formula  space group  functional  volume per atom [Å^3/atom]  measured
alpha-sodium vanadium trioxide  -  vdW-DF2  14.7  NaVO3 (Cc): volume 13.74 Å³/atom (diffraction)
hexagonal WC  P-6m2  optB86b-vdW  10.4  volume 10.38 Å³/atom (300 K, diffraction)
CaC2  I4/mmm  BEEF-vdW  16.4  CaC2 (P-1): volume 16.32 Å³/atom (diffraction)
GdScO3  Pnma  rVV10  12.8  volume 12.47 Å³/atom (diffraction)